tetragonal BaAg₂As₄ in I4/mmm by HSEsol => density 6.09 g/cm³, energy above the lowest-energy combination of other phases 160 meV per atom
cubic Ra₂LuNbO₆ in Fm-3m by r2SCAN meta-GGA (remark: without LO-TO splitting) => highest optical phonon frequency at Γ 771 cm-1
tetragonal LuZrAs in P4/nmm by DFT (PBE) => heat of formation -0.9 eV per atom
TaReOsSi in F-43m by r2SCAN meta-GGA => average volume per atom 15 Å^3/atom
rhombohedral Pb₂PtTeO₆ in R3 by r2SCAN+rVV10 => heat of formation -1.0 eV per atom
monoclinic Na₃AgAu₂Bi₂ in C2/m by r2SCAN+rVV10 => K0 33 GPa
NaCl-type BaO, gap: G0W0, wavelength: 589, thickness: 500 by an independent-particle absorption spectrum (r2SCAN, shifted to G0W0's gap) => calculated absorption onset relative to the band gap 0.24 eV, n at 589 nm 1.92, optical birefringence at 589 nm 0.000 [measured: refractive index = 1.9841 (cubic, single crystal, at 589 nm, 298 K)]
rhombohedral HfBeBi in R-3m by r2SCAN meta-GGA => average volume per atom 22 Å^3/atom
trigonal InSeCl in P3m1 by r2SCAN+rVV10 => net spin moment 0.0 μB/atom
SrAuOBr in Cmcm by DFT (PBE) => net spin moment 0.0 μB/atom
monoclinic Ba(BF₄)₂ in C2/m by HSE06 hybrid DFT => average volume per atom 13 Å^3/atom [measured: volume = 12.61 Å³/atom (200 K, diffraction)]
tetragonal YMgPdGe₂ in I-4m2 by r2SCAN meta-GGA => heat of formation -0.8 eV per atom
CsMgCl3 in P63/mmc by r2SCAN+rVV10 => heat of formation -2.4 eV per atom
stannite-type CuZn₂InS₄ by r2SCAN meta-GGA => average volume per atom 20 Å^3/atom
tetragonal Hf₂Os₂Ir₄B in P4/mmm by r2SCAN meta-GGA => net spin moment 0.0 μB/atom
tetragonal LuMn₂Ge₂ in I4/mmm by DFT (PBE) => heat of formation -0.4 eV per atom
tetragonal Ca₂MgMn₂As₂O₂ in I4/mmm, double counting: following, kelvin: 600 by PBEsol+DMFT at 600 K with no U on the anions => magnetic-ion contribution to the states at the poorer edge of the DMFT gap (0 if there is no gap or a wide band sets it) 28 %
CsCl-type LiAu in Pm-3m by DFT (PBE) => net spin moment 0.0 μB/atom
rhombohedral TaMoC₂ in R-3m by r2SCAN meta-GGA => modulus of rigidity 205.1 GPa, modulus of elasticity in tension 512 GPa
monoclinic Ca₄MgCdSb₄ in Cm by r2SCAN+rVV10 => average volume per atom 29 Å^3/atom
tetragonal Si₅P₄ in I-4 by r2SCAN meta-GGA => modulus of rigidity 52.1 GPa, modulus of elasticity in tension 124 GPa
Ca2FeO4 in Pnma by r2SCAN+U => density 3.28 g/cm³, energy above the lowest-energy combination of other phases 77 meV per atom
triclinic Li₄Fe₅MoO₁₀ in P1 by r2SCAN meta-GGA => maximum on-site magnetic moment 3.69 μ_B, magnetization 0.00 T
orthorhombic BaBi₂F₈ in Imm2 by DFT (PBE) => heat of formation -2.8 eV per atom
ThIr3B2 in P6/mmm by r2SCAN meta-GGA => abs(P(EF)) 11 %
Mn2RhIn in I4/mmm by r2SCAN meta-GGA => net spin moment 0.0 μB/atom
hexagonal MnPtBe in P6₃/mmc by r2SCAN meta-GGA => net spin moment 0.0 μB/atom
cubic CsBiMn₄Cl₆ in F-43m by r2SCAN+U+rVV10 => heat of formation -1.3 eV per atom
cubic NpB₆ in Pm-3m by r2SCAN meta-GGA => average volume per atom 10 Å^3/atom
Cs3Sr2Cl7 in I4/mmm by r2SCAN meta-GGA => density 2.99 g/cm³, energy above the lowest-energy combination of other phases 13 meV per atom, cohesive energy per atom 3.77 eV per atom
Sr2CaWO6 in R3m by r2SCAN meta-GGA => net spin moment 0.0 μB/atom
orthorhombic CsYMgTe₃ in Cmcm by r2SCAN meta-GGA => density 4.53 g/cm³, energy above the lowest-energy combination of other phases -16 meV per atom, cohesive energy per atom 3.70 eV per atom